Formula; Space group; System; Method; Result; expt.
Ba2ZnN2; I4/mmm; -; DFT (r2SCAN); total magnetic moment per atom 0.0 Bohr magnetons per atom; -
HfTaSi; P4/nmm; -; DFT (r2SCAN); bulk elastic modulus 173 GPa; -
Li12Al3Si4; I-43d; -; DFT (PBEsol); cell volume per atom 15 Å^3/atom; volume 15.76 Å³/atom (diffraction)
TaWSi4; P4/mmm; (103) surface plane; r2SCAN+rVV10; specific surface energy 2.6 J m-2; -
Sr3Hg3Sb4; I-43d; temperature: 300; DFT (PBEsol); lattice thermal conductivity κ_l parallel to c at T = 300 K from Boltzmann transport calculations with the PBEsol functional 0.69 W/(m K); -
ZnGaSbTe; R3m; -; G0W0 with spin-orbit coupling; calculated VBM–CBM gap 1.2 eV; -
NbW5B3; Ima2; (301) surface plane; r2SCAN+rVV10; specific surface energy 3.8 J m-2; -
Li2LuYFe2H12; P-4m2; temperature: 300; DFT (r2SCAN); c-axis phonon thermal conductivity κ_ph at T = 300 K (Boltzmann transport equation, r²SCAN meta-GGA) 3.74 W/(m K); -
MgAl2; Fd-3m; -; DFT (r2SCAN); total magnetic moment per atom 0.0 Bohr magnetons per atom; -
Dy6Ga3Sn7; P-6; -; phonons alone in r2SCAN, at 300 K; electronic mean free path ℓ at T = 300 K calculated with r²SCAN 11.0 nm; -
Pb3MgS4; I-43m; -; DFT (r2SCAN); "density 6.55 g/cm³; decomposition energy (negative if stable) 56 meV atom⁻¹; atomisation energy per atom 3.61 eV atom⁻¹"; -
MgZnNBr; Pbca; temperature: 300; Boltzmann equation in PET-MAD, on a structure that the potential relaxed and DFT didn't; "relative coherence contribution to the lattice thermal conductivity at 300 K (BTE, machine-learned potential) 33.27 %; relative weight of the four-phonon channel in the scattering of phonons that carry heat, from MLIP-based Boltzmann transport at 300 K 10.7 %; MFP below which phonons contribute 50% of κ_lat at 300 K (ML potential, BTE) 11.6 nm; aa component of the lattice thermal conductivity tensor at 300 K (phonon Boltzmann equation, ML interatomic potential) 1.35 W/(m K); lattice thermal conductivity κ_b at 300 K from BTE calculations with an ML potential 1.12 W/(m K); c-axis lattice thermal conductivity at 300 K from the Boltzmann transport equation with a machine-learned potential 1.10 W/(m K)"; -